γ-InSe [R3m], sheet, 1 layer | evGW0@r2SCAN | computed band gap 3.29 eV; vs experiment: InSe (R3m): band gap 1.67 eV (nanostructure, 3 layers, 300 K, Photoluminescence)